Calculated properties

- Cs₃FeO₅ [I4/mcm]: r²SCAN+U formation energy -1.28 eV per atom
- RbNbO₃ (rubidium niobate) [P4mm]: r²SCAN+rVV10 formation energy -2.76 eV per atom
- PdTa₂S₅ [C2/m]: r²SCAN+rVV10 formation energy -1.03 eV per atom
- BiP6F3 [P-1]: r²SCAN+rVV10 formation energy -1.01 eV per atom
- Li₃SbS₄ (lithium thioantimonate) [Pmn2₁]: r²SCAN formation energy -0.99 eV per atom
- BaSO₄ (barium sulfate) [P2₁/m]: PBE formation energy -2.21 eV per atom [experimental value: BaSO4 (barite, Pnma): formation enthalpy -1465 kJ/mol, or -2.531 eV/atom (298 K)]
- L12 zirconium trialuminide [Pm3̄m]: r²SCAN formation energy -0.50 eV per atom [experimental value: ZrAl3 (D023 tetragonal (tI16), I4/mmm): formation enthalpy -206.4 kJ/mol (298 K, solution calorimetry in liquid Al)]
- MgZnBe4N4 [R3m]: HSEsol formation energy -0.92 eV per atom
- Li₄CoRuO₆ [C2]: r²SCAN+U formation energy -1.81 eV per atom
- FeO (iron(II) oxide) [C2/c]: r²SCAN+U formation energy -1.43 eV per atom [experimental value: FeO (Fm-3m): formation enthalpy -63.7 kcal/mol (nominal FeO)]
- KAgBa₃Te₃ [P4/mmm]: r²SCAN+rVV10 formation energy -1.49 eV per atom
- SrBiO₂I [I4mm]: r²SCAN+rVV10 formation energy -2.01 eV per atom